Relaxed structures from a DFT study of interstitial O in ZnS (F-43m)

They can include metastable forms and reference structures, such as a clean host or a free molecule. Learned potentials proposed many of the starting structures, and made any amorphous part.

A periodic cell (OS27Zn27), relaxed in r2SCAN with forces of up to 0.52 eV/Å left:
55
Lattice="-8.0852 0 8.0852 0 8.0852 8.0852 -8.0852 8.0852 0" pbc="T T T"
Zn -8.081 5.406 2.694
Zn -8.063 10.743 2.767
S -4.012 4.023 3.999
S -6.713 6.772 3.996
S -9.462 9.414 4.05
Zn -5.312 5.431 5.282
Zn -8.056 8.134 5.34
Zn -8.095 2.74 5.435
Zn -2.697 2.701 5.398
Zn -10.758 5.394 5.431
S -6.607 4.081 6.602
S -4.036 6.746 6.714
S -9.429 6.842 6.665
S -12.14 9.443 6.73
S -6.729 9.44 6.731
S -9.434 12.134 6.733
Zn -7.883 5.584 7.82
Zn -2.849 10.638 8.048
Zn -8.094 0.019 8.088
Zn -5.388 2.749 8.052
Zn -13.483 5.403 8.089
Zn -2.698 5.411 8.076
Zn -5.44 8.036 8.065
Zn -10.762 8.139 8.062
Zn -8.082 10.796 8.078
O -9.066 4.145 8.217
S -6.767 6.711 9.449
S -12.118 6.773 9.398
S -14.832 9.487 9.405
S -9.43 9.458 9.434
S -12.122 12.137 9.427
S -6.735 12.128 9.436
S -9.435 14.828 9.434
S -4.145 9.326 9.457
S -9.712 3.772 9.671
Zn -13.471 8.141 10.733
Zn -10.817 5.473 10.791
Zn -8.096 8.113 10.779
Zn -10.774 10.813 10.788
Zn -5.417 10.766 10.787
Zn -13.468 13.474 10.782
Zn -10.806 16.147 10.795
S -9.428 6.751 12.129
S -6.766 9.436 12.149
S -12.126 9.45 12.12
S -14.817 12.13 12.137
S -9.424 12.145 12.139
S -12.139 14.797 12.157
Zn -8.085 5.403 13.475
Zn -10.776 8.107 13.466
Zn -5.4 8.095 13.472
Zn -13.464 10.8 13.481
S -9.445 9.425 14.825
S -12.137 12.128 14.847
S -14.83 14.83 14.831

A periodic cell (OS27Zn27), relaxed in r2SCAN with forces of up to 0.46 eV/Å left:
55
Lattice="-8.0852 0 8.0852 0 8.0852 8.0852 -8.0852 8.0852 0" pbc="T T T"
Zn -2.629 0.092 2.669
Zn -5.386 2.703 2.691
Zn -0.043 2.672 2.661
Zn -8.085 5.41 2.691
Zn -2.699 5.395 2.701
S -4.045 4.042 4.049
S -6.738 6.747 4.047
S -9.428 9.461 4.082
Zn -8.076 2.701 5.38
Zn -2.734 2.695 5.419
Zn -10.773 5.422 5.36
Zn -5.383 5.41 5.39
Zn -8.095 8.081 5.4
Zn -5.367 10.732 5.446
Zn -0.171 5.433 5.562
S -6.731 4.05 6.726
S -9.441 6.741 6.744
S -4.034 6.758 6.732
S -12.159 9.406 6.745
S -6.776 9.44 6.753
S -9.537 12.099 6.85
Zn -5.36 8.161 8.039
Zn -8.073 0.017 8.076
Zn -10.759 2.744 8.055
Zn -5.401 2.703 8.072
Zn -8.062 5.419 8.068
Zn -2.739 5.425 8.133
Zn -10.789 8.093 8.093
Zn -8.111 10.775 8.128
Zn -5.399 13.479 8.086
S -6.723 6.832 9.326
S -9.415 4.069 9.424
S -12.135 6.731 9.439
S -14.821 9.44 9.432
S -4.014 9.481 9.41
S -12.135 12.116 9.446
S -6.744 12.129 9.438
S -9.422 14.846 9.428
S -9.44 9.405 9.468
Zn -5.167 5.662 10.565
Zn -13.478 8.096 10.781
Zn -8.054 8.054 10.791
Zn -10.768 10.786 10.795
O -14.517 13.325 11.926
S -9.438 6.725 12.139
S -12.127 9.436 12.131
S -6.731 9.428 12.122
S -9.422 12.136 12.125
S -12.009 14.938 12.107
S -15.109 11.905 12.425
Zn -5.403 8.052 13.444
Zn -10.769 8.098 13.463
S -9.424 9.443 14.814
S -12.127 12.153 14.797
S -14.834 14.814 14.833

A periodic cell (OS64Zn64, charge -2), relaxed in r2SCAN:
129
Lattice="-10.7802 0 10.7802 0 10.7802 10.7802 -10.7802 10.7802 0" pbc="T T T"
Zn -5.379 5.378 0.051
Zn -8.101 8.099 0.054
S -4.046 4.042 4.047
S -6.738 6.736 4.042
S -9.431 9.427 4.045
S -12.127 12.126 4.038
Zn -5.375 0.054 5.376
Zn -5.391 5.392 5.392
Zn -0.052 5.377 5.378
Zn -13.42 8.1 5.375
Zn -8.084 8.084 5.391
Zn -10.781 10.782 5.393
Zn -8.098 13.423 5.377
Zn -13.473 13.474 5.394
S -6.737 4.039 6.737
S -9.433 6.736 6.737
S -4.041 6.736 6.738
S -6.737 9.431 6.738
S -12.108 9.453 6.743
S -14.8 12.145 6.744
S -9.453 12.107 6.745
S -12.146 14.799 6.746
Zn -8.098 0.054 8.098
Zn -13.423 5.378 8.096
Zn -8.083 5.392 8.083
Zn -10.785 8.087 8.086
Zn -5.391 8.084 8.084
Zn -0.053 8.098 8.1
Zn -13.506 10.749 8.115
Zn -8.086 10.785 8.087
Zn -5.377 13.423 8.097
Zn -16.169 13.47 8.086
Zn -10.754 13.501 8.116
Zn -13.471 16.168 8.087
S -9.428 4.043 9.429
S -6.737 6.736 9.434
S -14.877 9.377 9.38
S -9.431 9.428 9.432
S -4.044 9.427 9.431
S -12.13 12.121 9.433
S -14.823 14.82 9.433
S -9.386 14.866 9.387
S -12.109 6.742 9.454
S -17.511 12.145 9.455
S -6.745 12.108 9.454
S -12.146 17.508 9.455
Zn -10.781 5.394 10.781
Zn -13.504 8.115 10.751
Zn -8.086 8.087 10.785
Zn -16.141 10.751 10.751
Zn -10.784 10.783 10.784
Zn -5.393 10.782 10.78
Zn -18.861 13.474 10.782
Zn -13.471 13.47 10.784
Zn -8.116 13.501 10.754
Zn -10.753 16.139 10.753
Zn -16.168 16.169 10.785
Zn -13.472 18.862 10.781
S -12.127 4.037 12.128
S -14.801 6.742 12.146
S -9.453 6.742 12.11
S -12.127 9.428 12.129
S -17.511 9.452 12.147
S -6.742 9.452 12.108
S -20.217 12.126 12.128
S -14.823 12.123 12.126
S -9.432 12.121 12.132
S -4.037 12.126 12.127
S -17.509 14.799 12.109
S -12.129 14.821 12.13
S -6.745 14.799 12.146
S -14.799 17.509 12.108
S -9.454 17.508 12.146
S -12.127 20.216 12.128
Zn -8.096 5.377 13.423
Zn -5.374 8.099 13.42
Zn -13.475 5.394 13.475
Zn -16.169 8.087 13.47
Zn -10.75 8.115 13.505
Zn -8.114 10.749 13.507
Zn -18.862 10.781 13.474
Zn -13.471 10.783 13.472
Zn -21.553 13.483 13.482
Zn -16.14 13.502 13.502
Zn -10.784 13.47 13.471
Zn -5.394 13.475 13.473
Zn -13.504 16.141 13.504
Zn -8.087 16.168 13.471
Zn -10.781 18.862 13.473
Zn -13.482 21.555 13.481
S -17.514 17.517 14.614
S -12.145 6.742 14.802
S -14.824 9.429 14.824
S -17.51 12.107 14.801
S -12.125 12.122 14.824
S -6.743 12.145 14.801
S -20.212 14.821 14.823
S -9.432 14.82 14.824
S -12.107 17.509 14.8
S -14.821 20.211 14.822
S -9.377 9.375 14.879
S -14.871 14.869 14.872
Zn -10.749 10.749 16.141
Zn -13.502 13.502 16.14
Zn -13.47 8.087 16.169
Zn -16.169 10.785 16.169
Zn -8.086 13.47 16.168
Zn -10.785 16.169 16.168
Zn -16.371 16.375 16.37
Zn -18.661 18.665 16.372
S -12.146 9.452 17.512
S -14.8 12.107 17.511
S -9.454 12.145 17.512
S -17.519 14.616 17.518
S -12.109 14.799 17.51
S -20.419 17.515 17.521
O -17.518 17.52 17.517
S -14.615 17.518 17.514
S -17.517 20.421 17.518
Zn -18.662 16.375 18.662
Zn -16.373 18.665 18.661
Zn -13.474 10.781 18.862
Zn -10.781 13.475 18.862
S -12.127 12.126 20.217
S -14.823 14.822 20.212
S -20.213 20.212 20.213
S -17.522 17.517 20.42
Zn -13.482 13.483 21.553
Zn -21.554 21.555 21.554

A periodic cell (OS64Zn64), relaxed in r2SCAN with forces of up to 0.18 eV/Å left:
129
Lattice="-10.7802 0 10.7802 0 10.7802 10.7802 -10.7802 10.7802 0" pbc="T T T"
Zn -0.132 0.029 0.112
Zn -0.036 2.689 2.719
Zn -2.709 5.395 2.7
Zn -5.391 8.088 2.699
Zn -8.099 10.778 2.702
S -4.056 4.04 4.046
S -6.74 6.736 4.043
S -9.442 9.424 4.05
S -12.161 12.113 4.059
Zn -5.399 0.04 5.358
Zn -8.11 2.735 5.41
Zn -2.709 2.7 5.399
Zn -5.39 5.399 5.393
Zn -8.09 8.08 5.394
Zn -10.789 10.776 5.394
Zn -5.392 10.774 5.392
Zn -8.09 13.469 5.388
Zn -10.791 16.164 5.398
S -6.741 4.056 6.746
S -9.441 6.729 6.742
S -4.038 6.737 6.741
S -12.135 9.422 6.741
S -6.742 9.425 6.74
S -14.841 12.124 6.742
S -9.437 12.119 6.739
S -12.138 14.817 6.742
Zn -10.845 2.729 8.121
Zn -5.399 2.708 8.081
Zn -8.099 5.388 8.098
Zn -10.787 8.078 8.091
Zn -5.392 8.08 8.087
Zn -13.48 10.778 8.084
Zn -8.088 10.776 8.086
Zn -2.7 10.776 8.091
Zn -10.782 13.475 8.084
Zn -5.391 13.469 8.085
Zn -13.47 16.176 8.093
Zn -8.344 0.21 8.341
S -12.14 6.725 9.435
S -6.741 6.728 9.438
S -14.828 9.419 9.425
S -9.437 9.425 9.435
S -4.047 9.423 9.438
S -12.129 12.118 9.429
S -6.738 12.118 9.434
S -14.822 14.813 9.428
S -9.431 14.818 9.428
S -12.11 17.519 9.418
S -9.45 4.042 9.453
S -17.511 12.145 9.461
Zn -8.115 2.682 10.798
Zn -10.802 5.386 10.794
Zn -13.477 8.084 10.784
Zn -8.092 8.075 10.782
Zn -16.178 10.758 10.788
Zn -10.781 10.778 10.781
Zn -5.393 10.774 10.783
Zn -13.475 13.47 10.777
Zn -8.086 13.474 10.777
Zn -2.747 13.485 10.811
Zn -16.175 16.153 10.777
Zn -10.783 16.171 10.775
Zn -13.468 18.849 10.767
S -12.15 4.037 12.142
S -14.834 6.738 12.126
S -9.44 6.72 12.13
S -17.528 9.431 12.137
S -12.124 9.422 12.127
S -6.742 9.42 12.127
S -14.814 12.103 12.116
S -9.429 12.121 12.126
S -17.514 14.778 12.104
S -12.121 14.807 12.12
S -6.755 14.835 12.125
S -14.811 17.489 12.108
S -9.441 17.518 12.127
S -20.244 12.133 12.16
S -4.074 12.122 12.158
S -12.202 20.194 12.191
Zn -8.115 5.305 13.418
Zn -5.384 8.053 13.438
Zn -10.782 8.082 13.478
Zn -13.465 10.776 13.477
Zn -8.086 10.774 13.474
Zn -2.749 10.771 13.519
Zn -16.168 13.445 13.461
Zn -10.781 13.466 13.477
Zn -5.421 13.491 13.479
Zn -13.471 16.15 13.468
Zn -8.097 16.18 13.475
Zn -10.788 18.859 13.479
S -17.475 17.375 14.704
S -12.133 6.733 14.824
S -14.818 9.431 14.825
S -9.413 9.412 14.824
S -17.52 12.118 14.824
S -12.103 12.098 14.826
S -6.775 12.149 14.835
S -20.233 14.805 14.826
S -14.804 14.772 14.801
S -9.444 14.829 14.817
S -12.128 17.498 14.817
S -14.853 20.171 14.84
Zn -8.094 7.89 15.979
Zn -16.154 16.111 16.149
Zn -13.469 8.091 16.177
Zn -10.74 10.765 16.206
Zn -13.46 13.444 16.162
Zn -10.79 16.163 16.177
Zn -13.46 18.846 16.168
S -17.318 19.895 17.254
S -12.123 9.435 17.526
S -14.824 12.119 17.517
S -9.499 12.216 17.536
S -17.521 14.809 17.517
S -12.146 14.816 17.514
S -14.769 17.432 17.485
S -20.206 17.502 17.496
O -18.644 20.254 18.087
Zn -13.468 16.13 18.885
Zn -18.867 16.173 18.857
Zn -16.067 18.765 18.858
Zn -21.508 18.902 18.859
S -12.182 12.146 20.244
S -14.853 14.828 20.228
S -17.54 17.552 20.198
S -20.372 20.248 20.375
Zn -16.205 16.199 21.551
Zn -18.899 18.903 21.553

A periodic cell (OS64Zn64, charge -1, atomic moments summing to 0.8 μB), relaxed in r2SCAN:
129
Lattice="-10.7802 0 10.7802 0 10.7802 10.7802 -10.7802 10.7802 0" pbc="T T T"
Zn -5.368 5.372 0.081
Zn -8.105 8.104 0.082
Zn -2.698 0.001 2.696
Zn -5.387 2.695 2.697
Zn 0.002 2.695 2.695
Zn -8.087 10.781 2.697
S -4.035 4.044 4.045
S -6.738 6.735 4.042
S -9.442 9.43 4.044
S -12.127 12.126 4.04
Zn -5.367 0.076 5.372
Zn -5.391 5.387 5.39
Zn -8.086 8.088 5.388
Zn -10.801 10.767 5.396
Zn -8.108 13.4 5.371
Zn -13.456 13.488 5.394
S -6.74 4.036 6.738
S -9.433 6.735 6.736
S -4.042 6.735 6.739
S -12.146 9.427 6.74
S -6.738 9.434 6.738
S -9.466 12.096 6.742
S -14.789 12.157 6.742
S -12.112 14.821 6.741
Zn -8.108 0.075 8.103
Zn -8.086 5.389 8.086
Zn -10.792 8.083 8.082
Zn -5.389 8.088 8.086
Zn -13.506 10.757 8.113
Zn -8.092 10.781 8.088
Zn -5.367 13.4 8.104
Zn -16.166 13.473 8.087
Zn -10.752 13.496 8.113
Zn -13.465 16.171 8.084
S -9.441 4.044 9.431
S -12.145 6.739 9.429
S -6.736 6.735 9.434
S -14.877 9.386 9.39
S -9.444 9.427 9.429
S -4.034 9.43 9.431
S -12.128 12.125 9.432
S -14.814 14.822 9.429
S -9.379 14.865 9.393
S -12.112 17.515 9.43
S -17.511 12.149 9.455
S -6.747 12.102 9.454
Zn -10.778 0.001 10.78
Zn -8.089 2.695 10.778
Zn -10.802 5.395 10.766
Zn -13.503 8.112 10.761
Zn -8.091 8.088 10.778
Zn -16.148 10.76 10.758
Zn -10.785 10.786 10.784
Zn -5.389 10.781 10.778
Zn -13.471 13.471 10.784
Zn -8.107 13.493 10.762
Zn -2.697 13.475 10.78
Zn -10.754 16.145 10.76
Zn -16.166 16.167 10.78
Zn -13.457 18.862 10.769
S -12.128 4.037 12.128
S -9.467 6.742 12.094
S -12.128 9.432 12.128
S -6.749 9.456 12.101
S -20.215 12.126 12.129
S -14.823 12.126 12.126
S -9.434 12.126 12.13
S -4.041 12.126 12.127
S -17.509 14.796 12.101
S -12.127 14.82 12.128
S -14.79 17.511 12.096
S -12.128 20.217 12.128
S -14.789 6.742 12.162
S -17.507 9.456 12.155
S -6.746 14.796 12.153
S -9.466 17.511 12.16
Zn -8.108 5.372 13.394
Zn -5.371 8.104 13.393
Zn -13.455 5.394 13.489
Zn -16.166 8.088 13.477
Zn -10.754 8.112 13.495
Zn -13.472 10.786 13.47
Zn -8.108 10.76 13.497
Zn -16.149 13.494 13.493
Zn -10.785 13.47 13.473
Zn -13.503 16.145 13.496
Zn -8.09 16.167 13.476
Zn -10.8 18.862 13.487
S -17.516 17.515 14.604
S -12.111 6.739 14.827
S -14.812 9.427 14.827
S -17.509 12.102 14.802
S -12.127 12.124 14.824
S -6.745 12.149 14.8
S -20.196 14.808 14.809
S -9.442 14.824 14.827
S -12.144 17.515 14.826
S -14.843 20.224 14.805
S -9.378 9.385 14.864
S -14.877 14.865 14.863
Zn -10.75 10.757 16.142
Zn -13.504 13.497 16.141
Zn -13.464 8.084 16.173
Zn -16.164 10.78 16.168
Zn -8.091 13.472 16.167
Zn -21.546 16.152 16.155
Zn -10.792 16.172 16.172
Zn -13.494 18.882 16.15
Zn -16.386 16.284 16.279
Zn -18.648 18.752 16.279
S -12.109 9.427 17.517
S -14.79 12.096 17.513
S -9.467 12.156 17.514
S -17.519 14.61 17.519
S -12.145 14.823 17.515
S -20.267 17.516 17.518
O -17.522 17.51 17.517
S -14.771 17.518 17.517
S -17.518 20.422 17.517
Zn -18.653 16.283 18.758
Zn -16.392 18.753 18.753
Zn -13.456 10.767 18.859
Zn -10.801 13.489 18.86
Zn -13.492 16.154 18.88
Zn -21.542 18.88 18.887
S -12.129 12.126 20.216
S -14.84 14.808 20.228
S -20.193 20.224 20.231
S -17.519 17.515 20.431

A periodic cell (OS64Zn64, charge +1, atomic moments summing to 0.7 μB), relaxed in r2SCAN with forces of up to 0.15 eV/Å left:
129
Lattice="-10.7802 0 10.7802 0 10.7802 10.7802 -10.7802 10.7802 0" pbc="T T T"
Zn -2.695 0.005 2.696
Zn 0 2.695 2.697
Zn -2.69 5.375 2.699
Zn -5.391 8.038 2.698
Zn -10.77 8.113 2.703
S -4.042 4.035 4.046
S -9.415 9.457 4.046
S -12.127 12.13 4.043
S -6.746 6.727 4.052
Zn -8.082 2.694 5.387
Zn -2.692 2.696 5.389
Zn -10.778 5.398 5.393
Zn -5.391 5.381 5.388
Zn -2.668 8.037 5.425
Zn -13.468 8.114 5.401
Zn -8.086 8.092 5.392
Zn -10.779 10.791 5.391
Zn -10.769 16.151 5.395
S -6.744 4.04 6.74
S -9.434 6.746 6.739
S -4.059 6.737 6.741
S -6.738 9.457 6.721
S -14.823 12.124 6.736
S -9.431 12.136 6.738
S -12.125 14.814 6.744
S -12.126 9.459 6.756
Zn -10.783 2.694 8.088
Zn -5.389 2.693 8.058
Zn -8.088 5.398 8.083
Zn -2.679 5.424 8.051
Zn -10.78 8.094 8.086
Zn -5.397 8.112 8.076
Zn -13.487 10.797 8.091
Zn -8.085 10.79 8.085
Zn -2.692 10.776 8.088
Zn -10.791 13.467 8.097
Zn -5.392 13.476 8.086
Zn -8.091 16.152 8.075
S -9.432 4.042 9.428
S -12.121 6.731 9.426
S -6.754 6.77 9.417
S -14.817 9.373 9.398
S -4.042 9.435 9.433
S -9.45 9.458 9.433
S -17.525 12.138 9.426
S -6.738 12.13 9.432
S -9.438 14.815 9.432
S -14.861 14.887 9.379
S -12.122 17.522 9.429
S -12.19 12.156 9.496
Zn -16.352 10.587 10.609
Zn -13.375 13.77 10.683
Zn -8.114 2.693 10.781
Zn -10.783 5.383 10.779
Zn -5.399 5.449 10.761
Zn -13.474 8.042 10.781
Zn -8.095 8.113 10.773
Zn -2.691 8.093 10.777
Zn -10.785 10.797 10.793
Zn -5.39 10.786 10.78
Zn -0.004 10.777 10.778
Zn -8.084 13.476 10.778
Zn -2.695 13.473 10.78
Zn -10.746 16.204 10.767
Zn -5.393 16.155 10.777
Zn -8.12 18.818 10.758
S -12.123 4.035 12.128
S -14.821 6.715 12.129
S -9.431 6.739 12.111
S -17.561 9.361 12.135
S -12.088 9.371 12.123
S -6.737 9.435 12.128
S -20.214 12.123 12.128
S -9.429 12.124 12.13
S -4.042 12.127 12.129
O -14.799 13.127 12.121
S -6.741 14.816 12.129
S -17.565 14.887 12.083
S -14.822 17.528 12.127
S -9.435 17.516 12.146
S -12.127 20.214 12.129
S -14.858 11.553 12.166
S -12.073 14.89 12.169
Zn -8.114 5.425 13.485
Zn -10.746 8.043 13.497
Zn -5.393 8.093 13.477
Zn -18.859 10.793 13.464
Zn -8.082 10.777 13.478
Zn -10.753 13.474 13.474
Zn -5.391 13.473 13.476
Zn -13.458 16.232 13.487
Zn -8.084 16.161 13.478
Zn -16.262 13.774 13.57
Zn -13.301 10.584 13.656
S -12.116 6.711 14.831
S -9.433 9.43 14.827
S -12.122 12.139 14.829
S -6.739 12.122 14.824
S -17.45 12.156 14.757
S -20.2 14.813 14.82
S -9.435 14.82 14.831
S -17.519 17.523 14.827
S -12.111 17.552 14.841
S -14.823 20.214 14.824
S -14.828 9.36 14.868
S -14.777 14.888 14.873
Zn -8.088 8.085 16.174
Zn -16.156 10.792 16.165
Zn -10.768 10.778 16.182
Zn -5.392 10.777 16.167
Zn -18.85 13.465 16.157
Zn -13.476 13.473 16.2
Zn -16.179 16.206 16.202
S -12.122 9.429 17.518
S -14.821 12.123 17.521
S -9.433 12.129 17.517
S -17.514 14.814 17.508
S -12.121 14.821 17.518
S -20.211 17.508 17.517
S -14.806 17.52 17.518
S -17.519 20.21 17.519
Zn -16.191 18.823 18.835
Zn -10.774 8.085 18.861
Zn -8.097 10.777 18.854
Zn -13.473 16.163 18.868
S -12.126 12.123 20.212
S -14.822 14.816 20.209
S -17.525 17.491 20.205
S -20.212 20.21 20.21

A periodic cell (OS64Zn64), relaxed in r2SCAN with forces of up to 0.19 eV/Å left:
129
Lattice="-10.7802 0 10.7802 0 10.7802 10.7802 -10.7802 10.7802 0" pbc="T T T"
Zn -0.131 0.031 0.126
Zn -5.409 2.707 2.701
Zn -2.706 5.397 2.703
Zn -5.396 8.085 2.695
Zn -8.094 10.776 2.699
Zn -10.813 13.472 2.731
S -6.742 6.737 4.046
S -9.438 9.424 4.048
S -4.053 4.043 4.051
S -12.155 12.111 4.07
Zn -5.393 0.049 5.388
Zn -8.093 2.712 5.402
Zn -2.706 2.702 5.404
Zn -5.395 5.397 5.396
Zn -8.089 8.082 5.395
Zn -2.695 8.086 5.395
Zn -10.784 10.771 5.399
Zn -5.391 10.775 5.392
Zn -8.087 13.466 5.392
Zn -10.778 16.181 5.41
S -6.745 4.049 6.745
S -9.437 6.729 6.743
S -4.045 6.738 6.742
S -12.136 9.418 6.74
S -6.739 9.425 6.74
S -9.436 12.118 6.742
S -12.129 14.82 6.743
S -14.835 12.132 6.754
Zn -5.403 2.709 8.089
Zn -8.098 5.385 8.098
Zn -10.785 8.076 8.089
Zn -5.395 8.081 8.089
Zn -13.48 10.772 8.084
Zn -8.087 10.773 8.087
Zn -2.698 10.775 8.092
Zn -10.779 13.473 8.088
Zn -5.393 13.467 8.086
Zn -13.473 16.175 8.09
Zn -8.348 0.203 8.346
S -9.447 4.036 9.447
S -12.132 6.724 9.438
S -6.743 6.728 9.437
S -14.828 9.41 9.417
S -9.433 9.419 9.434
S -4.046 9.424 9.437
S -12.127 12.115 9.428
S -6.741 12.118 9.436
S -14.821 14.817 9.431
S -9.427 14.824 9.427
S -12.114 17.518 9.418
S -17.515 12.156 9.467
Zn -8.112 2.689 10.804
Zn -10.795 5.383 10.794
Zn -13.477 8.082 10.782
Zn -8.089 8.076 10.784
Zn -16.185 10.751 10.772
Zn -10.778 10.775 10.777
Zn -5.398 10.771 10.782
Zn -13.476 13.465 10.775
Zn -8.089 13.473 10.778
Zn -2.737 13.476 10.813
Zn -16.176 16.158 10.777
Zn -10.779 16.174 10.776
Zn -13.47 18.851 10.768
S -12.146 4.037 12.145
S -14.832 6.737 12.127
S -9.438 6.723 12.131
S -17.529 9.426 12.13
S -12.122 9.422 12.124
S -6.739 9.418 12.134
S -14.817 12.094 12.107
S -9.428 12.115 12.127
S -17.511 14.783 12.112
S -12.116 14.803 12.116
S -6.746 14.825 12.125
S -14.809 17.491 12.112
S -9.425 17.517 12.119
S -20.242 12.136 12.165
S -4.072 12.113 12.156
S -12.206 20.19 12.204
Zn -18.889 16.098 13.434
Zn -16.16 18.836 13.448
Zn -10.781 8.082 13.478
Zn -13.472 10.768 13.473
Zn -8.084 10.772 13.478
Zn -16.163 13.437 13.46
Zn -10.776 13.464 13.475
Zn -13.465 16.146 13.465
Zn -8.092 16.176 13.473
Zn -10.773 18.854 13.473
Zn -13.537 21.547 13.535
S -17.469 17.388 14.723
S -12.128 6.736 14.829
S -14.825 9.425 14.825
S -9.412 9.409 14.829
S -17.521 12.116 14.824
S -12.105 12.093 14.818
S -6.758 12.135 14.833
S -20.229 14.811 14.839
S -14.798 14.768 14.799
S -9.433 14.819 14.82
S -12.115 17.492 14.811
S -14.865 20.169 14.863
Zn -18.846 18.705 16.001
Zn -16.148 16.103 16.149
Zn -10.765 10.753 16.186
Zn -13.459 13.436 16.162
Zn -10.778 16.16 16.176
Zn -13.451 18.837 16.16
S -17.285 19.886 17.278
S -12.128 9.428 17.527
S -14.824 12.117 17.521
S -9.475 12.168 17.518
S -17.519 14.81 17.519
S -12.119 14.79 17.511
S -14.734 17.4 17.472
S -20.194 17.534 17.506
O -18.445 20.177 18.351
Zn -16.016 18.72 18.848
Zn -10.813 13.477 18.893
Zn -13.441 16.106 18.887
Zn -18.862 16.18 18.858
Zn -21.519 18.905 18.872
S -12.171 12.139 20.242
S -14.844 14.816 20.228
S -17.517 17.542 20.191
S -20.38 20.247 20.38
Zn -18.884 18.9 21.528
Zn -16.198 16.191 21.55

A periodic cell (OS64Zn64), relaxed in r2SCAN with forces of up to 0.21 eV/Å left:
129
Lattice="-10.7802 0 10.7802 0 10.7802 10.7802 -10.7802 10.7802 0" pbc="T T T"
Zn -8.084 5.39 2.693
Zn -10.792 13.465 2.712
S -4.002 4.027 3.985
S -6.715 6.761 3.993
S -9.447 9.445 4.013
S -12.142 12.115 4.045
Zn -5.309 5.423 5.282
Zn -8.061 8.134 5.316
Zn -8.09 2.727 5.427
Zn -2.698 2.695 5.389
Zn -10.755 5.386 5.417
Zn -10.781 10.782 5.386
S -6.61 4.073 6.603
S -9.427 6.84 6.65
S -4.028 6.745 6.714
S -12.14 9.442 6.726
S -6.73 9.438 6.72
S -14.833 12.133 6.731
S -9.432 12.127 6.732
S -12.128 14.822 6.731
Zn -7.874 5.591 7.818
Zn -5.399 2.735 8.054
Zn -2.696 5.395 8.073
Zn -10.769 8.117 8.057
Zn -5.394 8.076 8.062
Zn -0.002 8.081 8.081
Zn -2.748 10.713 8.059
Zn -13.482 10.794 8.071
Zn -8.08 10.782 8.073
Zn -10.78 13.478 8.081
Zn -5.39 13.472 8.082
Zn -8.087 16.168 8.081
O -9.059 4.165 8.259
S -6.738 6.737 9.431
S -12.117 6.754 9.402
S -14.832 9.445 9.415
S -9.432 9.442 9.423
S -4.074 9.394 9.433
S -12.128 12.13 9.425
S -6.739 12.124 9.427
S -17.538 12.168 9.409
S -14.82 14.824 9.42
S -9.433 14.82 9.43
S -12.13 17.513 9.427
S -9.715 3.753 9.676
Zn -13.474 8.104 10.748
Zn -16.183 10.813 10.744
Zn -10.831 5.444 10.808
Zn -8.096 8.094 10.767
Zn -10.779 10.79 10.774
Zn -5.401 10.771 10.775
Zn -2.72 13.449 10.783
Zn -13.475 13.479 10.773
Zn -8.085 13.475 10.776
Zn -16.17 16.155 10.768
Zn -10.782 16.17 10.776
Zn -5.393 16.166 10.773
Zn -13.488 18.846 10.78
Zn -8.089 18.862 10.774
Zn -10.806 21.522 10.786
Zn -18.861 13.405 10.869
S -12.129 4.012 12.114
S -14.807 6.739 12.093
S -9.43 6.742 12.121
S -17.517 9.449 12.094
S -12.126 9.436 12.113
S -6.747 9.423 12.124
S -14.828 12.133 12.112
S -9.433 12.13 12.124
S -4.064 12.107 12.135
S -17.518 14.817 12.126
S -12.126 14.82 12.123
S -6.74 14.82 12.124
S -14.837 17.5 12.127
S -9.434 17.512 12.124
S -12.15 20.181 12.138
S -20.252 12.079 12.159
Zn -13.458 5.386 13.433
Zn -16.155 8.104 13.421
Zn -8.087 5.388 13.469
Zn -10.778 8.092 13.465
Zn -5.397 8.08 13.472
Zn -18.861 10.772 13.469
Zn -13.474 10.79 13.46
Zn -8.085 10.783 13.474
Zn -16.166 13.479 13.472
Zn -10.777 13.48 13.476
Zn -5.408 13.463 13.477
Zn -13.474 16.168 13.473
Zn -10.793 18.843 13.48
Zn -13.487 21.549 13.477
S -12.121 6.728 14.799
S -14.82 9.436 14.8
S -9.431 9.426 14.816
S -17.521 12.13 14.811
S -12.128 12.128 14.818
S -6.758 12.129 14.832
S -20.215 14.819 14.814
S -14.825 14.822 14.823
S -9.43 14.824 14.826
S -17.524 17.511 14.82
S -12.13 17.496 14.835
S -14.836 20.202 14.825
Zn -13.467 8.085 16.14
Zn -10.78 5.39 16.164
Zn -8.085 8.085 16.17
Zn -16.169 10.784 16.152
Zn -10.775 10.776 16.16
Zn -5.399 10.785 16.164
Zn -18.866 13.477 16.166
Zn -13.476 13.478 16.167
Zn -16.174 16.171 16.17
Zn -13.478 18.859 16.165
S -12.127 9.418 17.499
S -14.828 12.121 17.507
S -9.444 12.115 17.515
S -17.519 14.817 17.516
S -12.132 14.814 17.527
S -20.214 17.513 17.513
S -14.824 17.513 17.518
S -17.524 20.216 17.518
Zn -10.934 13.318 18.826
Zn -8.094 10.784 18.866
Zn -13.478 16.167 18.865
Zn -16.175 18.865 18.858
S -12.229 12.016 20.235
S -14.821 14.815 20.211
S -17.519 17.514 20.207
S -20.217 20.208 20.21
